Calculated properties

- GaGe in P63mc: rVV10 (remark: doubtful) mean Fermi velocity 8.730 10⁵ m/s
- In3AlP2Bi2 in R3m: GGA-PBEsol density of states within about 0.2 eV of the Fermi level 0.160 states/eV per atom, shear modulus (Hill average) 17.38 GPa, Young's modulus (Hill average) 46.58 GPa, elastic constant C11 71.93 GPa, elastic constant C12 36.51 GPa, elastic constant C13 33.42 GPa
- IrHf2NbO8 in Cmm2, -2.4% uniaxial strain along [100]: DFT-LDA longest distance from Hf to its first shell of neighbours 2.100 Å, mean transverse strain 0.411 %
- tetragonal PTO in P4mm, -0.8% uniaxial strain along [001]: GGA-PBE static dielectric constant 34.0; vs measured: unstrained PbTiO3 (tetragonal perovskite, P4mm): static permittivity 200 (298 K)
- cubic K3Sb in Fm-3m, at 3 GPa: PBE+D3 (remark: without LO-TO splitting) highest zone-center phonon 138 cm⁻¹
- Ba2SrSn3O9 in Cmmm: GGA-PBEsol volume 13.8 Å³ per atom
- HfSSe in P3m1: r²SCAN+rVV10 (remark: doubtful: it includes the strain energy of another functional's geometry) formation energy -1.71 eV per atom
- zinc-blende cadmium(II) oxide: r²SCAN (remark: doubtful: so small a gap may close between the k-points) calculated band gap 0.04 eV; vs measured: CdO (Fm-3m): optical gap 2.1 eV (mostly optical gaps, may exceed electronic gap)
- ordered In0.5Ga0.5Te in P6_3mc: r²SCAN+rVV10 volume 33.1 Å³ per atom
- Mg3Zn3W2N8 in Pm: GGA-PBEsol bulk modulus 143 GPa
- B1 lanthanum arsenide: GGA-PBE bulk modulus 66 GPa; vs measured: bulk modulus 92 GPa
- PbSnO3 (lead metastannate) in P4mm: GGA-PBE volume 14.3 Å³ per atom; vs measured: PbSnO3 (Fd-3m): volume 15.39 Å³/atom (diffraction)
- GeSi2N4 in Pm, -0.8% uniaxial strain along [100]: GGA-PBEsol longest distance from N to its first shell of neighbours 1.834 Å
- NbWO4 in I-4m2, +1.6% biaxial strain in the (001) plane: r²SCAN calculated band gap 0.00 eV
- α-quartz GeO2 in P3121: HSE06@PBE calculated smallest direct gap 5.109 eV; vs measured: band gap 6.6 eV (hexagonal, quartz type)
- ordered In0.5Al0.5P in P-4m2, -1.5% biaxial strain in the (001) plane: PET-OMAD-S (machine-learned potential) volume 22.5 Å³ per atom
- ordered InP0.5As0.5 in Pmn2_1, -0.5% uniaxial strain along [100]: SevenNet-0+D3(BJ) (machine-learned potential) energy relative to the unstrained cell 0.135 meV/atom, uniaxial stress, positive in tension -0.317 GPa
- Mo4SSeTe6 in Pm, +0.5% uniaxial strain along [010]: r²SCAN+D3(BJ) hole mass (harmonic mean over directions) 1.312 m_e, energy relative to the unstrained cell 0.212 meV/atom, uniaxial stress, positive in tension 0.663 GPa
- Hf2ZrSnS8 in P2/m, +1.2% biaxial strain in the (001) plane: PBE+D3(BJ) lattice constant a 6.380 Å, lattice constant b 3.666 Å, lattice constant c 11.47 Å, density 5.098 g/cm³, mean distance to the nearest neighbour 2.557 Å, shortest distance from Hf to its first shell of neighbours 2.553 Å
- In4GaAlN6 in P3m1: HSE06@PBE calculated smallest direct gap 1.165 eV
- HfTiO4 in P-3m1: optB88-vdW (remark: doubtful: it includes the strain energy of another functional's geometry) formation energy -3.35 eV per atom; vs measured: HfTiO4 (orthorhombic alpha-PbO2 type, disordered, Pbcn): formation enthalpy -2034 kJ/mol (powder, 298 K, oxide-melt solution calorimetry with tabulated oxide enthalpies)
- As2Se3 (arsenic selenide), freestanding sheet, -1.2% uniaxial strain along a shortest lattice vector: GGA-PBEsol ionization energy 5.05 eV
- ordered Si0.5Ge0.5O2 in Cmmm: rSCAN volume 8.6 Å³ per atom
- ZnSiO3 (zinc metasilicate) in C2/m: GGA-PBE volume 9.8 Å³ per atom; vs measured: ZnSiO3 (C2/c): volume 11.05 Å³/atom (diffraction)
- RbCoVO4 in Pna2_1: PBE+U lattice constant a 9.042 Å, lattice constant b 9.771 Å, lattice constant c 5.729 Å
- PtSeTe in P3m1, at 1.5 GPa: rVV10 volume 23.3 Å³ per atom
- WMo3S4Se4 in Pm, -2% biaxial strain in the (001) plane: GGA-PBE calculated smallest direct gap 0.991 eV
- YSc2AlN4 in P1, P1 order with 58% unlike pairs: HSE (remark: doubtful: it includes the strain energy of another functional's geometry) energy relative to the Cm order with 54% unlike pairs 27.04 meV/atom
- GaBAs2 in R3m: GGA-PBE volume 18.7 Å³ per atom
- HgZn2S3 in P6_3mc: GGA-PBE formation energy -0.54 eV per atom
- HfTa2Nb2N5 in I4mm, +0.75% biaxial strain in the (001) plane: GGA-PBEsol mean in-plane stress, positive in tension 5.865 GPa
- CoRuGeSi in P2_1: PET-OMat-S (machine-learned potential) volume 12.9 Å³ per atom